CaCdZn2F8 (I-4) by r2SCAN → volume 13 Å³ per atom
YThN2 (R-3m) by r²SCAN+rVV10 → volume 16 Å³ per atom
Hf2Zr2NbC4N (R-3m) by r2SCAN → volume 12 Å³ per atom
HgAu2SiTe4 (I-42m) by r²SCAN+rVV10 → volume 30 Å³ per atom
ThCr2Si2-type LaCo2Si2 (I4/mmm) by r2SCAN → volume 16 Å³ per atom [expt.: volume 16.27 Å³/atom (diffraction)]
Be2AlGeSiN5 (Cc) by HSEsol → volume 9 Å³ per atom
Sc2CSe (R-3m) by r2SCAN → volume 16 Å³ per atom
IrSnSb (F-43m) by r2SCAN → volume 22 Å³ per atom
Ca4MgO5 (R-3m) by r2SCAN → volume 13 Å³ per atom
NiIr2ZnGaGe2 (P4/nmm) by r2SCAN → volume 14 Å³ per atom
PaB2C (Pmma) by r2SCAN → volume 11 Å³ per atom
NaGaSi2Te6 (I4/mcm) by PBEsol → volume 32 Å³ per atom
ThMg35B72 (P6/mmm) by r2SCAN → volume 10 Å³ per atom
La4Y2O9 (C2/m) by r2SCAN → volume 16 Å³ per atom
Tl2(CN2)3 (R-3c) by HSE06 → volume 16 Å³ per atom
Sc2Si2O7 (P4_32_12) by r2SCAN → volume 11 Å³ per atom [expt.: Sc2Si2O7 (C2/m): volume 11.47 Å³/atom (diffraction)]
ScSbSi2Se6 (R3) by r²SCAN+rVV10 → volume 25 Å³ per atom
CaAl2C2 (P-3m1) by r2SCAN → volume 13 Å³ per atom
Sb8O11 (Cm) by r²SCAN+rVV10 → volume 18 Å³ per atom
K3ZnW2O9 (P21/c) by r²SCAN+U → volume 19 Å³ per atom
Ba2CuGaS4 (I-4) by HSE06 → volume 25 Å³ per atom
BaIn2Te4 (Cccm) by r²SCAN+rVV10 → volume 38 Å³ per atom
VSn3 (P4_2/mnm) by PBEsol → volume 23 Å³ per atom
BiCuO3 (R3c) by r2SCAN → volume 12 Å³ per atom
K2MgAu9 (Pmm2) by r2SCAN → volume 21 Å³ per atom
Bi3AsO6 (C2/c) by r2SCAN → volume 17 Å³ per atom
KSc2Hf5N8 (R-3m) by r2SCAN → volume 12 Å³ per atom
Cu2TeI (R3m) by rev-vdW-DF2 → volume 26 Å³ per atom
LaBiGa2O6 (Cmc21) by r2SCAN → volume 12 Å³ per atom
Ti3CoNi2Ga3 (P-6) by r2SCAN → volume 14 Å³ per atom
TiSi(P2O7)2 (P-3) by r²SCAN+rVV10 → volume 12 Å³ per atom
Ba6RuSn2 (Fm-3m) by r²SCAN+rVV10 → volume 39 Å³ per atom